Simulation summary

## AgGaS2 (I-42d), with the lattice vectors of AgGaSe2
GGA-PBEsol results
harmonic average of the effective mass of holes over crystal directions: 0.258 m_0

## orthorhombic GeS (Pnma), under +5.4% shear between [010] and [001]
r2SCAN+rVV10 results
harmonic average of the effective mass of holes over crystal directions: 0.990 m_0
median optical transition energy: 4.386 eV
total energy per atom referenced to zero strain: 8.190 meV/atom
shear component of the stress tensor: 2.299 GPa
expt.: unstrained GeS (orthorhombic layered, Pnma): hole mass = 2.44 m_e (along c, 77 K, ARPES)